With r²SCAN+rVV10, we obtain for monoclinic boron trioxide (B₂O₃) in C2 an E_f of -2.5 eV atom⁻¹. In the lab, B2O3 (phase not stated) shows a formation enthalpy of -1272.8 kJ/mol (298 K, crystalline).

Calculations on rhombohedral FeRhO₃ in R3̄ with r²SCAN+U yield a maximum atomic magnetic moment μ_max of 3.88 μ_B, a μ_0M of 0.00 T and a magnetic energy difference ΔE = E_other − E_FM (lowest-energy other order) of -23 meV per magnetic atom.

With r²SCAN, we obtain for trigonal CaTi₃S₆ in P3̄1m a mean atomic volume of 21 Å^3/atom.

Calculations on double perovskite NaLa₂TaO₆ with r²SCAN yield a mean atomic volume of 14 Å^3/atom.

With r²SCAN, we obtain for orthorhombic TaVAl₆ in Cmmm a mean atomic volume of 15 Å^3/atom.

With HSE06, of the electrons alone, at long wavelengths, we obtain for rhombohedral AgSiP in R3m a refractive index anisotropy (Δn) of 0.142 and a refr. index of 3.260.

With r²SCAN, we obtain for cubic Li₂MgSn in Fm3̄m a r2SCAN electron-phonon resistivity at 300 K in the lowest-resistivity direction of 19.37 micro-ohm cm, a ratio of the largest to the smallest principal resistivity calculated with r2SCAN of 1, an electrical resistivity due to phonon scattering at 77 K, calculated with Ziman's formula and the r2SCAN functional of 3.60 micro-ohm cm, a phonon-limited (1/ρ)(dρ/dT) at T = 300 K from r2SCAN of 0.36 % per K, a Drude relaxation time at 300 K (r2SCAN) of 12.1 fs and an unscreened plasma frequency ω_p from the r²SCAN functional of 4.56 eV.

Calculations on hexagonal LuPdAs in P6̄2m with a learned potential, at 300 K with vibrations, on a structure that the potential relaxed and DFT didn't yield a mean atomic volume at T = 300 K from a machine-learned force field with lattice vibrations of 18.30 Å^3/atom.

Calculations on LiBaP in P-6m2 with r²SCAN+rVV10 yield a mean atomic volume of 25 Å^3/atom.

With r²SCAN, we obtain for orthorhombic NbNiB in Cmcm a mean atomic volume of 11 Å^3/atom. Experiment gives NbNiB (Cmcm) a volume of 11.41 Å³/atom (diffraction).

Calculations on Ac2MgZrO6 in P21/c with GGA-PBEsol yield a mean atomic volume of 14 Å^3/atom.

With r²SCAN, we obtain for monoclinic ZrSn₂S₆ in P2₁/m a calculated min. direct gap of 1.83 eV.

Calculations on monoclinic SiCH₂Br₂ in Cc with r²SCAN+rVV10 yield a frequency of the highest optical mode at q = 0 neglecting LO–TO splitting of 3062 cm-1, a position of the strongest Raman peak between 120 and 400 cm⁻¹ of 345 cm-1, a Raman scattering efficiency of the strongest peak in the 120–400 cm⁻¹ range of 157.8 10⁻⁹ per cm and steradian, a total Raman scattering efficiency in the 120–400 cm⁻¹ range (excluding LO modes) of 312.9 10⁻⁹ per cm and steradian and an area of the dominant Raman band in the 120–400 cm⁻¹ window normalised to the whole-spectrum area of 27 %.

With HSE06, we obtain for PtSiS in P213 an E_f of -0.8 eV atom⁻¹.

With r²SCAN, harmonic, we obtain for tetragonal Sr₄As₂O in I4/mmm a minimum optical phonon frequency at q = 0 (r2SCAN, imaginary given as negative) of 50 cm-1, a r2SCAN wavenumber of the highest optical mode at Γ excluding the non-analytical term of 357 cm-1, a minimum r2SCAN phonon frequency at cell-doubling zone-boundary points (negative if imaginary) of 19 cm-1, a r2SCAN most negative phonon frequency (0 if no imaginary modes) of 0 cm-1, a highest r2SCAN phonon frequency of 451 cm-1 and a phonon DOS centroid (r2SCAN) of 139 cm-1.

With HSE06+D3, we obtain for hexagonal tin monoselenide (SnSe) in P6₃mc a mean atomic volume of 27 Å^3/atom. Measurements on SnSe (Fm-3m) find a volume of 27.27 Å³/atom (diffraction).

Calculations on cubic LiMgHgIn in F4̄3m with r²SCAN, from the optical spectrum yield a conduction-electron plasma energy of 5.45 eV.

Calculations on cubic zinc aluminum selenide (ZnAl₂Se₄) in Fd3̄m with r²SCAN+rVV10 yield a mean atomic volume of 21 Å^3/atom. In the lab, ZnAl2Se4 (I-4) shows a volume of 23.58 Å³/atom (diffraction).

Calculations on tetragonal NiPdSb in P4/nmm with GGA-PBE yield a density ρ of 9.50 g/cm^3, an energy above the lowest-energy combination of other phases of 36 meV/atom, a cohesive energy of 3.99 eV atom⁻¹ and a DOS(E_F) of 0.77 per eV per atom.

With r²SCAN+rVV10, we obtain for hexagonal La₃TaSb₅ in P6₃/mcm a magnetization M of 0.0 μB/atom.

With r²SCAN, we obtain for tetragonal Be₂HfF₈ in I4̄ (temperature: 300) a lattice thermal conductivity along the most conductive direction at 300 K (BTE, r2SCAN) of 8.30 W/m·K, an average LTC at 300 K excluding isotope scattering, from r2SCAN Boltzmann transport calculations of 7.74 W/m·K, a relative weight of four-phonon processes in the scattering of heat-conducting phonons at 300 K (r2SCAN Boltzmann transport) of 5 % and a thermal-conductivity-weighted median phonon mean free path at 300 K from r2SCAN BTE calculations of 60.4 nm.

With Boltzmann equation in PET-MAD (on a structure that the potential relaxed and DFT didn't), we obtain for rhombohedral TlBO₃ in R3̄c (temperature: 300) a phonon mean free path at 50% cumulative lattice thermal conductivity at 300 K (BTE, machine-learning potential) of 22.0 nm.

With an independent-particle absorption spectrum (r²SCAN+rVV10, shifted to HSE06's gap), we obtain for tetragonal Rb₂CdF₄ in I4/mmm (gap: HSE06, wavelength: 589, thickness: 500) a V_d of 82.6.

With r²SCAN, we obtain for hexagonal ZrBeSb in P6₃/mmc a density ρ of 6.84 g/cm^3, an energy above the lowest-energy combination of other phases of 367 meV/atom, a cohesive energy of 4.22 eV atom⁻¹ and a DOS(E_F) of 0.49 per eV per atom.